First-principles data

compound	space group	case	functional	remark	result	expt.
Ca2AlSb	Amm2	-	DFT (LDA)	without LO-TO splitting	ω_max(Γ) 259 cm^-1	-
Cs3ZnCl5	I4/mcm, #140	+0.5% [100] uniaxial strain	SevenNet-l3i5 (machine-learned potential)	-	cell volume per atom 36.5 Å^3/atom	unstrained Cs3ZnCl5 (I4/mcm): volume 34.39 Å³/atom (292 K, diffraction)
ScGa3N4	Pm-3m, #221	+0.5% equibiaxial strain in (110)	SevenNet-l3i5 (machine-learned potential)	-	E_strain 0.661 meV atom⁻¹; mean in-plane normal stress in the tension-positive convention 2.032 GPa	-
NiCu5	C2/m, #12	+2% equibiaxial strain in (001)	DFT-PBEsol	-	theoretical electronic band gap 0.00 eV	-
InGa2Al2Sb5	Imm2, #44	-1% equibiaxial strain in (100)	DFT-PBEsol	-	cell volume per atom 29.6 Å^3/atom	-
Li2CdMn3O8	R-3m, #166	+3% equibiaxial strain in (11-20)	DFT-r2SCAN	-	largest on-site spin moment 2.629 Bohr magnetons	-
Ca3Mg3Gd2	R-3m, #166	+2.4% equibiaxial strain in (0001)	DFT-PBEsol	-	a-axis length 5.726 Å; c lattice constant 27.28 Å; crystallographic density Dx 3.265 g/cm^3; average distance from each atom to its closest neighbor 3.268 Å; shortest Ca–X distance (X in the first shell) 3.448 Å; maximum distance from Ca to its first-shell neighbors 3.883 Å	-
In3AlP3As	Aem2, #39	-	PET-OMAD-S (machine-learned potential)	-	cell volume per atom 24.7 Å^3/atom	-
WMoSe3Te	-	isolated sheet, uniaxially strained in-plane by +1.5%, normal to a shortest lattice vector, remaining dimensions unchanged	HSE06@PBE	doubtful	electron affinity (EA) 3.68 eV	-
AgCu5Sn2	Pm	+0.8% uniaxial strain along [001]	DFT (LDA)	-	maximum distance from Sn to its first-shell neighbors 2.928 Å; mean lateral strain ε_lat -0.326 %	-
Nb4CN3	Cmmm, #65	+1.12% shear, axes [001] and [010]	DFT-r2SCAN	-	average distance from each atom to its closest neighbor 2.181 Å; shortest Nb–X distance (X in the first shell) 2.138 Å; maximum distance from Nb to its first-shell neighbors 2.297 Å	-
Ba2SrHf3O9	P4/mmm, #123	-	MACE-MPA-0 (machine-learned potential)	-	cell volume per atom 14.6 Å^3/atom	-
cubic perovskite caesium cadmium chloride	-	-	MS2	-	reciprocal of the direction-averaged inverse hole effective mass 0.618 m₀; GH 16.19 GPa; polycrystalline Young's modulus (Hill) 41.95 GPa; C11 60.83 GPa; C12 20.95 GPa	-
Hg5S4Se	I-4m2, #119	-	DFT-PBEsol	doubtful	c lattice constant 29.59 Å	-
PtSi	F-43m	at 12 GPa	DFT-PBEsol	-	DOS within ~0.2 eV of EF 0.383 states/eV per atom; average Fermi velocity 9.833 10⁵ m/s	-
GeY2S4	I-4m2, #119	-	MACE-MPA-0 (machine-learned potential)	-	enthalpy of formation -1.46 eV/atom	-
SrSnTi2O6	P4/mmm, #123	-	DFT-PBEsol	without LO-TO splitting	ω_max(Γ) 730 cm^-1	-
Fe	Im-3m	started as Fmmm	DFT (LDA)	-	crystallographic density Dx 8.917 g/cm^3; average distance from each atom to its closest neighbor 2.382 Å; a-axis length 2.750 Å; shortest interatomic distance involving Fe 2.382 Å	density 7.87 g/cm³ (α), a = 2.866 Å (bcc, powder XRD)
FeNiBi2	Cmmm, #65	+1.2% [100] uniaxial strain	MACE-MPA-0 (machine-learned potential)	-	E_strain 0.571 meV atom⁻¹; uniaxial normal stress (compression negative) 0.729 GPa	-
Cd2HgS3	P3m1, #156	-1% equibiaxial strain in (0001)	PET-OMAD-S (machine-learned potential)	-	E_strain 1.508 meV atom⁻¹; mean in-plane normal stress in the tension-positive convention -0.958 GPa	-
PZT 50/50	I4/m, #87	+2% equibiaxial strain in (110)	PET-OMat-S (machine-learned potential)	-	cell volume per atom 13.8 Å^3/atom	-
GeSi5N8	R-3m	-	PET-OMat-S (machine-learned potential)	-	cell volume per atom 8.7 Å^3/atom	-
Li3Mg3Ag2	Amm2, #38	-1% equibiaxial strain in (001)	DFT-PBEsol	-	maximum distance from Mg to its first-shell neighbors 3.088 Å; lattice strain perpendicular to the (001) planes 0.988 %	-
wurtzite gallium(III) arsenide	P6_3mc, #186	-	Tersoff (force field)	-	GH 39.20 GPa; polycrystalline Young's modulus (Hill) 99.86 GPa; relative energy vs. the sphalerite-type polymorph 0.00 meV atom⁻¹	GaAs (F-43m): shear modulus 46.6 GPa, Young's modulus 119 GPa (single crystal)
W4S7Se	Cm, #8	-	DFT-PBE	doubtful	CBM effective mass 0.49 m₀	-
Ca3CrMnO6	R-3c, #167	-	DFT-r2SCAN	-	net spin moment 0.64 μB per atom	-
Cu4SeTe3	P-6m2, #187	-	PET-OMat-S (machine-learned potential)	without LO-TO splitting	ω_max(Γ) 169 cm^-1	-
NaMgHBr2	Pmmm, #47	at p = 2 GPa	GW (G0W0@PBE)	-	theoretical electronic band gap 5.83 eV	-
La2Ni2Ga3Al	Amm2	+1.5% biaxial strain in the (010) plane	DFT-PBEsol	-	maximum distance from La to its first-shell neighbors 3.466 Å; lattice strain perpendicular to the (010) planes -0.863 %	-
Ta5MoC3N3	P3m1	+2% uniaxial strain along [11-20], other dimensions held	DFT-PBEsol	-	average distance from each atom to its closest neighbor 2.185 Å; shortest Ta–X distance (X in the first shell) 2.176 Å; maximum distance from Ta to its first-shell neighbors 2.258 Å	-
SnHf3O8	P3m1	+1.5% biaxial strain in the (0001) plane	DFT (LDA)	-	lattice strain perpendicular to the (0001) planes -2.093 %	-
Ga4PAs3	P3m1, #156	-	DFT-r2SCAN	-	cell volume per atom 22.1 Å^3/atom	-